First-principles data

crystal  symmetry  case  theory  volume [Å³ per atom]  observed
CrB-type niobium monoboride  Cmcm  (001) biaxial strain, ε = -1.6%  DFT-PBEsol  11.0  unstrained NbB (Cmcm): volume 11.39 Å³/atom (diffraction)
β-indium monoselenide  P6₃/mmc  uniaxial strain ∥ [112̄0]: +1%  r2SCAN+D4  30.1  -
yttrium sesquiselenide  P2₁/m  -  DFT (LDA)  27.0  -
V₂Ag₂C  R3̄m  -  optB86b-vdW  13.4  -
vacancy-ordered double perovskite cesium titanium(IV) bromide  -  -  DFT-PBEsol  33.3  -
mercuric selenide  Pnma  (100) biaxial strain, ε = -0.75%  HSE06+D3(BJ)  26.2  unstrained HgSe (F-43m): volume 28.07 Å³/atom (diffraction)
ZrMoN  P4/nmm  uniaxial strain ∥ [110]: +0.5%  DFT-PBEsol  13.2  -
Sr₂Pt₂InSi  P4mm  -  rev-vdW-DF2  25.2  -
wurtzite zinc telluride  -  uniaxial strain ∥ [0001]: +4.5%  DFT (LDA)  27.3  unstrained ZnTe (P63mc): volume 27.59 Å³/atom (diffraction)
Mg₃Rh₂Ni  Cmmm  -  AM05  14.4  -
ordered SnS₀.₄Se₀.₆  Immm  -  DFT-r2SCAN  26.2  -
Cd4Zn3S5Te2  R3m  -  DFT-HSE06  25.5  -
η-AuSn₄  Ccce  uniaxial strain ∥ [100]: +1.5%  DFT-PBEsol  25.0  unstrained AuSn4 (Aea2): volume 24.84 Å³/atom (diffraction)
Pt2CuAl  Pmmm  -  DFT-r2SCAN  13.7  -
Hf₃NbCN₃  Pm3̄m  -  PET-OMAD-S (machine-learned potential)  11.4  -
Mg₃TaN₃  Cmcm  -  MACE-MPA-0 (machine-learned potential)  13.1  -